Simulation summary

iron monoaluminide (FeAl) [Pm-3m, cubic] (shear strain of +1.5% between the [001] and [110] directions) was studied in LDA, where its density of states within about 0.2 eV of the Fermi energy equals 1.140 states/eV per atom, its average v_F equals 3.204 10⁵ m/s, its spin polarisation near the Fermi level equals -54.42 %, its maximum atom-resolved spin moment equals 0.606 Bohr magnetons, its energy relative to the unstrained structure equals 1.248 meV per atom and its shear stress σ_s equals 2.394 GPa. In the lab, unstrained FeAl (Pm-3m) shows an ordered moment of 0 μB (for Fe).